DFT results

r2SCAN+rVV10 run on ordered Ge₀.₃₇₅Si₀.₆₂₅ (P3̄m1) finished: formation energy = 0.03 eV per atom
r2SCAN run on intermetallic KPt₂Sn (P6₃/mmc) finished: formation energy = -0.39 eV per atom
r2SCAN+rVV10 run on gold tin selenide AuSn₃Se₂ (I4/mmm) finished: formation energy = -0.32 eV per atom
r2SCAN run on intermetallic TaMnGa₆ (P4/mmm) finished: formation energy = -0.11 eV per atom
r2SCAN run on zinc indium telluride Zn₅InTe₆ (P3m1) finished: formation energy = -0.52 eV per atom
r2SCAN run on Ag7V8O24 (P2) finished: formation energy = -1.87 eV per atom
r2SCAN run on ordered K₀.₇₅Na₀.₂₅LaO₂ (R3̄m) finished: formation energy = -2.87 eV per atom
r2SCAN run on iridarsenite (iridium diarsenide) (P2₁/c) finished: formation energy = -0.56 eV per atom
r2SCAN run on hafnium tantalum nitride Hf₇Ta₉N₂₄ (R3̄) finished: formation energy = -1.53 eV per atom
r2SCAN run on ordered Hf₀.₅Ti₀.₅O₂ (Pca2₁) finished: formation energy = -3.55 eV per atom [measured: HfTiO4 (orthorhombic alpha-PbO2 type, disordered, Pbcn): formation enthalpy -2034 kJ/mol (powder, 298 K, oxide-melt solution calorimetry with tabulated oxide enthalpies)]
r2SCAN run on lead cadmium ruthenium oxide Pb₃CdRu₄O₁₄ (C2) finished: formation energy = -1.20 eV per atom
r2SCAN+rVV10 run on intermetallic Rb₂Na (P6₃/mmc) finished: formation energy = 0.06 eV per atom